Calculated properties

Compound & Symmetry & experiment & Theory & Result \\
\hline
copper niobium sulfide (CuNbS3) & C2/m & - & the learned potential PET-MAD, at its own relaxed structure and not DFT's & volume after relaxation with a machine learning potential 20.49 Å3/atom; formation energy from a machine learning potential at its own optimized geometries -0.863 eV atom⁻¹; ΔE_MLIP vs. competing phases (all phases MLIP-relaxed) 22 meV per atom \\
strontium zinc hafnium nitride (Sr2Zn2HfN4) & R-3m & - & r2SCAN meta-GGA & calculated VBM–CBM gap 1.03 eV \\
manganese oxide (MnO2) & R-3m & MnO2 (P42/mnm): ordered moment = 2.34 μB (for Mn) & r2SCAN meta-GGA & maximum local moment m_max 2.58 Bohr magnetons; saturation magnetic polarisation J_s 1.06 T; energy of the lowest non-ferromagnetic order relative to the ferromagnetic state 0.0 meV per magnetic atom \\
β-Ga2Se3 & Cc & - & rev-vdW-DF2 & net magnetization 0.00 Bohr magnetons per atom \\
CsCuO & Cmcm & - & r2SCAN meta-GGA & valence-band-edge weight projected onto oxygen p orbitals 23 %; Cu d character of the valence band edge 63 % \\
Gd2MgGe2H & P4/mbm & - & r2SCAN meta-GGA & V/N 18.7 Å3/atom \\
AcBC2N2 & P-1 & - & r2SCAN meta-GGA & density 5.24 g/cm3; decomposition energy (negative if stable) 587 meV per atom; E_coh 6.16 eV atom⁻¹ \\
CuBrCl & Cm & - & r2SCAN meta-GGA & calculated direct gap E_g^dir 1.08 eV \\